Computed values

Compound	Space group	Case	measured	Theory	Remark	Result
Pb3Ge3S2Se2Te2	Cm	-	-	hybrid DFT (HSE06)	-	energy of formation -0.30 eV per atom
ScNiCuZn	No. 216	-	-	DFT (r2SCAN)	-	volume 13.9 Å³ per atom
MgSnSe<sub>2</sub>	No. 166	-	-	DFT (PBEsol)	-	volume 23.6 Å³ per atom
GaAl3N4	P3m1	at 5 GPa	-	DFT (PBEsol)	-	lowest optical phonon at the zone centre (negative if imaginary) 129.0 cm⁻¹; mean lattice thermal conductivity at 300 K 162.3 W/(m K); lattice thermal conductivity across the c axis at 300 K 199.9 W/(m K); lattice thermal conductivity along the c axis at 300 K 87.07 W/(m K); mean lattice thermal conductivity at 300 K with a single isotope of each element 169.1 W/(m K)
LaAlGa<sub>2</sub>	No. 164	-	-	DFT (PBEsol)	-	volume 22.6 Å³ per atom
RaCd2Sb2	P-3m1	on the lattice of RaCd2As2	-	DFT (r2SCAN)	without LO-TO splitting	top optical phonon 174 cm⁻¹
La<sub>3</sub>YO<sub>4</sub>F<sub>4</sub>	No. 107	-	-	DFT (PBEsol)	-	longitudinal speed of sound in a polycrystal 5.441 km/s; transverse speed of sound in a polycrystal 2.701 km/s; elastic Debye temperature 365.4 K
Ba<sub>2</sub>Ga<sub>3</sub>Si	No. 191	-1% biaxial strain in the (11-20) plane	-	DFT (PBEsol)	-	lowest optical phonon at the zone centre (negative if imaginary) 62.47 cm⁻¹
WFe<sub>2</sub>	No. 227	-	-	r2SCAN+rVV10	-	net moment 1.64 μB per atom
Co<sub>3</sub>Ag<sub>2</sub>Cu<sub>3</sub>	No. 156	-	-	r2SCAN+rVV10	-	calculated band gap 0.00 eV
MgP<sub>2</sub>	No. 33	-	-	DFT (r2SCAN)	-	mean electron mass 0.50 electron masses
ordered Mg<sub>0.5</sub>Zn<sub>0.5</sub>O	No. 156	-2% biaxial strain in the (0001) plane	-	PET-OMat-S (machine-learned potential)	-	volume 12.1 Å³ per atom
K<sub>3</sub>SbTe<sub>3</sub>	No. 160	-	K3SbTe3 (P213): volume 40.09 Å³/atom (diffraction)	DFT (r2SCAN)	-	volume 40.1 Å³ per atom
LaCu3Si	P4mm	-	-	vdW-DF3-opt1	-	density of states within about 0.2 eV of the Fermi level 0.593 states/eV per atom
Ga<sub>2</sub>AlB<sub>2</sub>Sb<sub>5</sub>	No. 160	-	-	DFT (r2SCAN)	-	lowest optical phonon at the zone centre (negative if imaginary) 37.83 cm⁻¹
Ti<sub>6</sub>AuPd	No. 200	-	-	DFT (LDA)	-	density of states within about 0.2 eV of the Fermi level 1.158 states/eV per atom
Ga<sub>2</sub>BAlN<sub>3</sub>Sb	No. 6	on the lattice of Ga2BAlN3As	-	hybrid DFT (HSE06)	-	calculated band gap 0.00 eV
K<sub>3</sub>InI<sub>4</sub>	No. 139	+3% uniaxial strain along [100], other dimensions held	-	hybrid DFT (HSE06)	-	calculated smallest direct gap 2.953 eV
Zn<sub>3</sub>PCl<sub>3</sub>	No. 6	-	-	WC	-	hole mass (harmonic mean over directions) 0.393 m_e
MgCo<sub>2</sub>P<sub>2</sub>	No. 139	-	-	hybrid DFT (HSE06)	-	energy of formation -0.43 eV per atom
L12 TiIr<sub>3</sub>	-	+2% biaxial strain in the (001) plane, other dimensions held	-	DFT (r2SCAN)	-	density of states within about 0.2 eV of the Fermi level 0.685 states/eV per atom; mean Fermi velocity 4.703 10⁵ m/s; energy relative to the unstrained cell 24.33 meV/atom; mean in-plane stress, positive in tension 12.89 GPa
Na<sub>3</sub>LuCl<sub>6</sub>	No. 146	-	-	DFT (PBEsol)	-	elastic Debye temperature 198.1 K
KBa<sub>2</sub>BiO<sub>5</sub>	No. 71	-1% biaxial strain in the (010) plane	-	DFT (r2SCAN)	-	calculated smallest direct gap 2.125 eV
Hf<sub>2</sub>AlC	No. 166	-	-	hybrid DFT (HSE06)	-	volume 16.6 Å³ per atom